{"compound": "intermetallic BaPt3Ga4", "space_group": "P4/mmm, tetragonal", "method": "PET-OMAD-S (machine-learned potential)", "incompressibility [GPa]": 94}
{"compound": "Ra2CdSeO6", "space_group": "Fm-3m", "method": "GGA-PBEsol", "cell volume per atom [Å^3/atom]": 14.1}
{"compound": "Sr2YScAg4Zn2", "space_group": "C222", "method": "r²SCAN", "ΔEf [eV atom⁻¹]": -0.19}
{"compound": "Y3HfN4 (yttrium hafnium nitride)", "space_group": "Cmmm, orthorhombic", "method": "r²SCAN", "dimensionless electron–phonon coupling λel-ph": 0.331, "300 K electron mean free path [nm]": 12.87}
{"compound": "Tl2SnZn2Te4 (thallium tin zinc telluride)", "space_group": "C2/m, monoclinic", "method": "GGA-PBEsol", "cell volume per atom [Å^3/atom]": 30.2}
{"compound": "ScAlPAs", "space_group": "R3m, rhombohedral", "system": "+1% biaxial strain parallel to (11-20), zero out-of-plane strain", "method": "r²SCAN", "elastic strain energy [meV atom⁻¹]": 2.484, "average of the two in-plane principal stresses (tension taken as positive) [GPa]": 1.597}
{"compound": "W2GaC", "space_group": "P63/mmc", "method": "HSE12", "cell volume per atom [Å^3/atom]": 13.1}
{"compound": "La6As2SbBi3", "space_group": "C2/m", "system": "at 1.5 GPa", "method": "HSE", "calculated Eg [eV]": 0.00}
{"compound": "AuPbAs (gold lead arsenide)", "space_group": "P3m1, trigonal", "method": "GGA-PBEsol", "electronic density of states near the Fermi level (within about 0.2 eV) [states/eV per atom]": 0.198, "Hill shear modulus [GPa]": 19.56, "aggregate Young's modulus Y (VRH) [GPa]": 53.57, "second-order elastic constant C11 [GPa]": 122.0, "second-order elastic constant C12 [GPa]": 87.94, "second-order elastic constant C13 [GPa]": 44.52}
{"compound": "CrRh", "space_group": "Pmma", "system": "at 6 GPa", "method": "HSE", "cell volume per atom [Å^3/atom]": 12.1}
{"compound": "intermetallic AuCuGa4", "space_group": "P4/mmm, tetragonal", "method": "GGA-PBEsol", "(ρλ)_c [10⁻¹⁶ Ω m²]": 11.96}
{"compound": "cubic calcium tin oxide", "method": "HISS", "cell volume per atom [Å^3/atom]": 12.7, "observed": "volume 10.97 Å³/atom (diffraction)"}
{"compound": "BaMgCu2Si2 (barium magnesium copper silicide)", "space_group": "P-3m1, trigonal", "method": "r2SCAN+SOC", "electronic density of states near the Fermi level (within about 0.2 eV) [states/eV per atom]": 0.459}
{"compound": "intermetallic YScAl4", "space_group": "F-43m, cubic", "method": "PET-OMat-S (machine-learned potential)", "cell volume per atom [Å^3/atom]": 19.3}
{"compound": "Ta3Nb2W", "space_group": "Cmmm", "method": "GGA-PBEsol", "cell volume per atom [Å^3/atom]": 17.2}
{"compound": "Sc3C2", "space_group": "P-3m1", "system": "at 10 GPa", "method": "r2SCAN+rVV10", "calculated Eg [eV]": 0.00}